DFT results

Formula; Space group; expt.; Method; Cell volume per atom [A^3/atom]
zincblende mercury(II) selenide; -; volume 27.98 Å³/atom (diffraction); DFT-PBEsol; 28.8
α-hexaboron monoxide; -; volume 7.37 Å³/atom (diffraction); vdW-DF2; 7.5
orthorhombic barium diiodide; Pnma; volume 42.18 Å³/atom (diffraction); DFT-PBEsol; 40.3
corundum-type Mg4Ta2O9; P-3c1; volume 10.82 Å³/atom (diffraction); B3LYP; 11.0
Na2CdGe2Se6; Cc; volume 27.11 Å³/atom (296 K, diffraction); PBE+D3; 26.8
B2 CoAl; Pm-3m; -; PET-OMATPES (a learned potential that was trained on r2SCAN), at its own relaxed structure and not DFT's; 11.2
hydroxyl topaz (Al2SiO4(OH)2); Pnma; -; revPBE+D3; 8.2
Cs2AgVS4; Fddd; volume 30.87 Å³/atom (diffraction); r2SCAN-L; 31.3
alpha-tetraphosphorus trisulfide; -; volume 24.29 Å³/atom (diffraction); HSE06+D3; 22.7
cerium tetraboride (CeB4); P4/mbm; volume 10.62 Å³/atom (diffraction); BEEF-vdW; 10.6
FeSi-type chromium monosilicide; -; volume 12.33 Å³/atom (diffraction); MS2; 12.1
W18O49; P2/m; volume 13.16 Å³/atom (diffraction); vdW-DF-cx; 13.2